Fe6PtAu (P4/mmm), +1.5% uniaxial strain along [110] / DFT-PBE / magnetic moment per atom 2.07 μ_B/atom
TaNb7N8 (Fmm2) / DFT (LDA) / ΔE_f -1.79 eV/atom
HfVSe4, two-dimensional crystal, -0.5% uniaxial strain along a shortest lattice vector / DFT-PBEsol / a 3.496 Å / b lattice parameter 6.108 Å / mean nearest-neighbour (NN) spacing 2.538 Å / thickness t measured between outermost atomic centres 3.234 Å / shortest Hf–neighbor distance in the first coordination shell 2.624 Å / longest center-to-vertex distance in the Hf coordination polyhedron 2.630 Å
AuIn2 (R3m), +1.5% uniaxial strain along [0001], other dimensions held / DFT-PBE / mean nearest-neighbour (NN) spacing 2.894 Å / shortest In–neighbor distance in the first coordination shell 2.894 Å / longest center-to-vertex distance in the In coordination polyhedron 2.896 Å
ZrAs (Fm-3m) / DFT-PBE / mean density of states in a window of roughly ±0.2 eV centred on E_F 0.521 states/eV per atom / mean carrier speed at the Fermi energy 7.112 10⁵ m/s
Hg2Zn3SeTe4 (Imm2) / Stillinger-Weber (force field) / volume per atom 29.2 Å³ per atom
Ca2ZnN2 (I4/mmm) / DFT-PBE / orientationally averaged effective hole mass (harmonic average) 0.798 m0
WZ AlAs, -0.75% uniaxial strain along [1-100] / hybrid DFT (HSE06) / theoretical band gap 2.32 eV; vs experimental value: unstrained AlAs (zincblende, F-43m): band gap = 2.15 eV (300 K, indirect)
Ga3AlAs4 (P-4m2), +1% biaxial strain in the (001) plane / DFT-PBE (remark: without LO-TO splitting) / ω_max(Γ) 359 1/cm
Nb2WMo (Pmm2), -1% biaxial strain in the (001) plane / DFT-PBEsol / mean density of states in a window of roughly ±0.2 eV centred on E_F 0.591 states/eV per atom
S (P3121), +0.8% biaxial strain in the (11-20) plane / PBE+D4 / volume per atom 23.0 Å³ per atom; vs experimental value: unstrained S (Fddd): volume = 25.76 Å³/atom (298 K, diffraction)
BaO (P4/nmm) / HSE06@PBE / theoretical band gap 5.07 eV; vs experimental value: BaO (Fm-3m): band gap = 3.95 eV
TaNbSi2 (Immm) / DFT (r2SCAN) / mean density of states in a window of roughly ±0.2 eV centred on E_F 0.437 states/eV per atom / mean carrier speed at the Fermi energy 8.034 10⁵ m/s
MnP-type WP, at 6 GPa / r2SCAN+SOC / mean density of states in a window of roughly ±0.2 eV centred on E_F 0.368 states/eV per atom
W2Mo2S7Se (Pm), -3% uniaxial strain along [010] / GFN1-xTB (tight binding) / orientationally averaged effective hole mass (harmonic average) 0.975 m0 / energy relative to the unstrained structure 9.052 meV per atom / axial stress under uniaxial loading (tensile positive) -5.711 GPa
Rb4PtPd (R-3m), on the lattice of K4PtPd / DFT-PBEsol / bulk modulus 21 GPa
Sc2InAl2N5 (R3m), R3m order with 12% unlike pairs / vdW-DF-cx (remark: doubtful: it includes the strain energy of another functional's geometry) / ΔE_f -1.49 eV/atom
Cr2TlB2 (Pnnm) / DFT-PBE / magnetic moment per atom 0.00 μ_B/atom
Ca2AuN (Fm-3m), at 10 GPa / AM05 (remark: doubtful: the gap is so narrow that the bands may be inverted) / orientationally averaged effective hole mass (harmonic average) 0.218 m0
AuAg2In3 (Amm2) / PBE+D3(BJ) / ΔE_f 0.00 eV/atom
ZnV2O6 (C2) / DFT-PBE / theoretical band gap 2.52 eV; vs experimental value: optical gap = 2.09 eV (from a Tauc plot for an indirect gap, at an unstated temperature, by diffuse reflectance, on a powder)
PtS2 (P-3m1), +1.6% biaxial strain in the (0001) plane, other dimensions held / r2SCAN+D3(BJ)-ATM (remark: doubtful: it relaxed to a cell whose proportions differ from the given one's by over 8%) / theoretical direct band gap 1.229 eV
CaPbTi2O6 (P4/mmm) / LAK / theoretical direct band gap 2.591 eV
SiGe3 (P3m1), +2% biaxial strain in the (0001) plane / Tersoff (force field) / volume per atom 22.6 Å³ per atom
CaLaAuSi3 (Amm2), -1.5% biaxial strain in the (001) plane / DFT (r2SCAN) / a 4.183 Å / b lattice parameter 8.636 Å / cell parameter along the c axis 14.33 Å / volumetric mass density 5.905 g cm⁻³ / mean nearest-neighbour (NN) spacing 2.638 Å / shortest La–neighbor distance in the first coordination shell 3.143 Å
VNbCP (P-6m2) / PET-MAD-S 1.6 (machine-learned potential) / isotropic shear modulus μ (Hill approximation) 142.8 GPa / E_Hill 352.7 GPa / c11 363.9 GPa / c12 138.2 GPa / c13 144.0 GPa / c33 425.2 GPa
ZrSnP2Cl2, sheet / hybrid DFT (HSE06) / theoretical direct band gap 1.427 eV
Cu2NiSe3 (P-6m2), at 1.5 GPa / rVV10 (remark: doubtful) / magnetic moment per atom 0.09 μ_B/atom
WMoTe4 (P-6m2), +1.5% biaxial strain in the (0001) plane / GLLB-SC / theoretical direct band gap 1.078 eV
LiCH3S3 (Pna21) / r2SCAN+D3(BJ) (remark: doubtful) / electron band mass 6.13 m0
InAuAlAs3 (Cm) / PBE+D3(BJ) / ΔE_f 0.00 eV/atom
Rb2S (Pnma) / DFT (LDA) / relative energy vs. the Fm-3m polymorph 8.83 meV per atom